At the DFT-PBE level, the (1 1 0) B3 ZnO surface (d_slab = 6.5 Å) shows a γ_surf of 0.86 J m⁻².
According to DFT (LDA), P substituting for Ge (next to 4 Ge) in SiGe5C2 (P-42m) (1 in 20) has a DOS within ~0.4 eV of EF of 0.114 states/eV per atom.
According to DFT (LDA), the (0 1 0) monoclinic Ni-Cu compound NiCu₅ surface (No. 12) (d_slab = 7.5 Å) (remark: doubtful: it includes the strain energy of another functional's geometry) has a γ_surf of 2.16 J m⁻².
At the DFT-PBE level, orthorhombic PtSi (No. 62) shows a DOS within ~0.4 eV of EF of 0.261 states/eV per atom.
According to PBE+D3, Ga2SeS (P3m1) has a hole effective mass mh* harmonically averaged over directions of 0.365 m₀.
According to DFT-r2SCAN, the (11-20) surface plane of rhombohedral NaSn₂As₂ (sodium tin arsenide) (No. 166) (d_slab = 6.1 Å) has a WF of 4.54 eV.
According to DFT (LDA), the (11-20) rhombohedral Ga₂AsBi surface (No. 160) (d_slab = 4.2 Å) has a mean distance to the closest neighbouring atom of 2.459 Å, a film thickness t from the outermost nuclear positions of 3.043 Å and a min. internuclear distance of 2.382 Å.
At the DFT (LDA) level, chalcopyrite MgSiP₂ shows an average volume per atom of 20.4 Å³/atom. Experimentally, it has a volume of 20.65 Å³/atom (diffraction).
According to DFT (LDA), a Hg atom occupying a Na lattice site (site 1 of 2) in triclinic Na₂H₆SeSO₁₀ (No. 1) (1 out of 4) has a total spin moment per cell of 0.941 μB and a maximum spin magnetic moment on a single atom of 0.392 μB.
At the DFT (LDA) level, a neutral O vacancy (site 2 of 5) in CdZn4O5 (Cm) (30-atom cell) shows a theoretical widest DOS gap near the Fermi level EF of 0.827 eV and a theoretical E_LUMO − E_HOMO of 0.827 eV.
At the DFT-PBEsol level, alpha-Na₃PS₄ shows an average volume per atom of 20.8 Å³/atom. As measured, it has a volume of 21.44 Å³/atom (300 K, diffraction).
At the DFT-PBEsol level, GeSn3O8 (P-4m2) shows a heat of formation of -1.32 eV atom⁻¹.
According to DFT-r2SCAN, tetragonal ordered Ta₀.₅Nb₀.₅Te₄ (No. 89) (remark: doubtful: the cell and its end members may not have kept one structure) has an enthalpy of mixing ΔH_mix from the P4/mcc end members TaTe₄ and NbTe₄ of -0.863 meV atom⁻¹.
At the DFT-HSE06 level, a neutral Mg vacancy defect in trigonal ordered Mg₀.₅Cd₀.₅Se (No. 156) (36 atoms per supercell) shows a theoretical widest DOS gap near the Fermi level EF of 1.929 eV, a theoretical E_LUMO − E_HOMO of 0.243 eV and a maximum spin magnetic moment on a single atom of 0.248 μB.
According to PBE+D3(BJ), a neutral Ga self-interstitial in trigonal In₃GaTeSe₃ (No. 156) (32-atom supercell, referenced to the pure elements) (remark: doubtful) has a formation enthalpy of 0.99 eV.
According to DFT-PBE, trigonal Mg-Li-Au compound Mg₃Li₂Au (No. 164) has a DOS within ~0.4 eV of EF of 0.340 states/eV per atom.